DFT results

r2SCAN+rVV10 run on CdFeCl₁₄ (space group P1, no. 1) finished: volume = 28.3 Å³/atom
r²SCAN run on LaCeOs₂P₂O₂ (space group P4mm, no. 99) finished: states at the Fermi level per eV per atom of its element (O 2p) = 0.032
r2SCAN+rVV10 run on Rb₂NaI₃ (space group Immm, no. 71) finished: mean Bader basin volume (Rb) = 29.8 Å³, mean Bader basin volume (Na) = 11.4 Å³, mean Bader basin volume (I) = 62.2 Å³
r2SCAN + spin-orbit coupling run on Ba₂SrZn₃F₁₂ (space group R3̄m, no. 166) finished: r2SCAN gap with the coupling = 5.30 eV
r²SCAN run on La₃Ga₂Al (space group P4/mmm, no. 123) finished: unscreened plasma energy of free electrons = 3.40 eV, least unscreened plasma energy over polarisations = 3.14 eV, lowest plasmon = 12.37 eV, interband onset = 0.39 eV, plasmonic quality −ε1/ε2 at 633 nm = 0.14, sunlight absorbed by an opaque piece = 37 %
r2SCAN+U+rVV10 run on Rb3FeBr5 (space group Ibam) finished: mean Bader basin volume (Rb) = 28.4 Å³, mean Bader basin volume (Fe) = 14.2 Å³, mean Bader basin volume (Br) = 41.5 Å³
r²SCAN run on Y₂PtN₂ (space group I4/mmm, no. 139) finished: resistivity times mean free path along worst axis = 215 ×10⁻¹⁶ Ω m²
r²SCAN run on CaLaMg (space group I4mm) finished: plasma frequency = 2.35 eV, rms Fermi velocity = 2.64 ×10⁵ m/s, resistivity times mean free path = 24.9 ×10⁻¹⁶ Ω m², lowest plasma frequency = 1.47 eV, highest plasma frequency = 2.69 eV, resistivity times mean free path along best axis = 19.6 ×10⁻¹⁶ Ω m²
r²SCAN run on Zr₂Se₃ (space group C2/c, no. 15) finished: volume = 23.1 Å³/atom
r²SCAN run on BaNi₂In (space group Pmma, no. 51) finished: permittivity at 633 nm (ε1) = -1.9, permittivity at 633 nm (ε2) = 14
r²SCAN run on La₂MnPt₆B (space group R3̄m, no. 166) finished: net magnetic moment = 0.00 μB/atom
r²SCAN run on AuF₄ (space group Fdd2, no. 43) finished: mean Bader charge (Au) = 1.92 e, mean Bader charge (F) = -0.48 e
r2SCAN+rVV10 run on C₁₈H₂₀N₈O₂Pd (space group P1̄, no. 2) finished: distance to the next valence band = 0.45 eV
r²SCAN run on K₂PdF₆ (space group P3̄m1, no. 164) finished: nearest neighbours (Pd–F) = 1.92 Å, nearest neighbours (K–F) = 2.82 Å
r²SCAN run on PaNbO₅ (space group P222₁, no. 17) finished: electron density of states mass = 3.6 m_e, effective density of conduction states at 300 K = 1.7e+20 per cm³, distance to the next conduction band = 0.33 eV, hole mass = 2.0 m_e, hole density of states mass = 3.1 m_e, effective density of valence states at 300 K = 1.4e+20 per cm³
r2SCAN+U run on SrLaMnO₄ (space group Cmcm, no. 63) finished: electrons per atom (filled shells, La 5d) = 1.2, band centre from the Fermi level (filled shells, La 5d) = -3.98 eV, electrons per atom (filled shells, La 4f) = 0.2, band centre from the Fermi level (filled shells, La 4f) = -3.15 eV, electrons per atom (filled shells, Mn 3d) = 4.9, band centre from the Fermi level (filled shells, Mn 3d) = -4.34 eV
r²SCAN run on Y₂NiZn₂ (space group C2/m, no. 12) finished: shear modulus = 17.8 GPa, Young's modulus = 49.4 GPa, Poisson ratio = 0.39, density = 6.04 g/cm³, hydrostatic bulk modulus = 74.1 GPa, universal anisotropy index = 8.4
r²SCAN run on LiBe₂PH₂ (space group P2₁/m, no. 11) finished: theoretical least direct gap = 3.72 eV
r2SCAN+rVV10 run on Rb₂GdYSe₄ (space group P3̄m1, no. 164) finished: volume = 30.4 Å³/atom
r²SCAN run on Ba₂Bi₂O₅ (space group P4/mmm, no. 123) finished: resistivity times mean free path along worst axis = 172 ×10⁻¹⁶ Ω m²
r²SCAN run on Zr₃CdH (space group Pm3̄m, no. 221) finished: mean Bader charge (Zr) = 0.75 e, mean Bader charge (Cd) = -1.43 e, mean Bader charge (H) = -0.83 e
r²SCAN run on Sc3Ru4Al (space group Pmmm) finished: states at the Fermi level per eV per atom of its element (Sc 3d) = 0.31, states at the Fermi level per eV per atom of its element (Ru 4d) = 1.06, states at the Fermi level per eV per atom of its element (Al 3p) = 0.25
HSE06 run on EuHgSnS4 (space group Ama2) finished: theoretical least direct gap = 1.59 eV; vs experimental value: band gap = 2.14 eV (UV-vis-NIR diffuse reflectance)
r2SCAN+rVV10 run on LaY₂Bi₂ (space group P4/mbm, no. 127) finished: largest spin moment within a sphere = 0.22 μB, best other order less best altermagnet = -4.1 meV per magnetic atom